crystal	space group	system	method	remark	formation energy [eV/atom]	experiment
Zr2SrBaO6	Pmma	Pmma atomic arrangement with 33% mixed pairs	MACE-MPA-0 (machine-learned potential)	-	-3.38	-
Cu2MgSiTe4	Amm2	-	DFT-PBEsol	-	-0.16	-
Ga2PtCe	Cmcm	-	DFT-PBEsol	-	-0.85	-
Au2AgPd4	C2	C2-ordered	SCAN+rVV10	doubtful: it includes the strain energy of another functional's geometry	-0.08	-
Ag2CoY8	C2/m	-	DFT-r2SCAN	-	-0.13	-
Zn2HgCdTe4	Cm	-	optB86b-vdW	doubtful: it includes the strain energy of another functional's geometry	-0.29	-
Al4CoNb2	Cm	-	MS-PBEl	doubtful: it includes the strain energy of another functional's geometry	-0.27	-
Al4Ni3Pt	Im-3m	-	DFT (LDA)	-	-0.73	-
C10H12Cl2AuN4O2	P-1	-	DFT-r2SCAN	doubtful: it includes the strain energy of another functional's geometry	-0.18	-
CsMg3CdBi3	Pmm2	-	r2SCAN+D3(BJ)	-	-0.39	-
CsKH2Cl4	I422	-	DFT-PBEsol	-	-1.33	-
AlCu4Co2	R3m	-	DFT-HSE06	doubtful: it includes the strain energy of another functional's geometry	-0.01	-
Mn2Fe5Ga	I4/mmm	-	optB88-vdW	doubtful: it includes the strain energy of another functional's geometry	0.01	-
Fe3IrN	Pm-3m	-	DFT-PBEsol	-	-0.09	-
B7N2P5	I-4m2	-	AM05	doubtful: it includes the strain energy of another functional's geometry	-0.29	-
PdTa2Sb3	P-4m2	-	DFT-r2SCAN	-	-0.13	-
SnMg2SrGe	I4mm	-	vdW-DF2	doubtful: it includes the strain energy of another functional's geometry	-0.40	-
TaCr2Mo8	C2/m	-	SevenNet-l3i5 (machine-learned potential)	-	-0.03	-
Sn3Ge5Si6	Cm	-	DFT-PBEsol	-	0.08	-
CaAg6Si2	P4/mmm	-	DFT-r2SCAN	-	-0.15	-
GaMnCo2	P4/mmm	initial space group P4/mmm, form 2	RPA@PBEsol	doubtful: it includes the strain energy of another functional's geometry	-0.18	GaMnCo2 (Fm-3m): formation enthalpy -120 kJ/mol (powder, 298 K, high-temperature direct synthesis calorimetry)
W2NbB6	R-3m	-	WC	doubtful: it includes the strain energy of another functional's geometry	-0.38	-
Mg3Co2Y	P6/mmm	-	r2SCAN+rVV10	doubtful: it includes the strain energy of another functional's geometry	0.19	-
WLiCsO4	I-4	-	DFT-r2SCAN	-	-2.36	-
Cd2Fe3Ge	R-3m	-	DFT-PBEsol	-	0.10	-
CdVI4	C2/m	-	r2SCAN+D3(BJ)	-	-1.01	-
HfBi2BaO6	R3	-	WC	doubtful: it includes the strain energy of another functional's geometry	-2.23	-
AgCu2BiSe4	I-42m	-	r2SCAN+D4	-	-0.17	-
Sn2SiSSe5	P3m1	-	rev-vdW-DF2	-	-0.28	-
VLuPO	Pmma	-	r2SCAN+D3(BJ)	-	-1.94	-
Ga4Al3As7	R3	-	DFT-PBEsol	-	-0.36	-
MoSnS4	I41md	-	DFT-HSE06	doubtful: it includes the strain energy of another functional's geometry	-0.31	-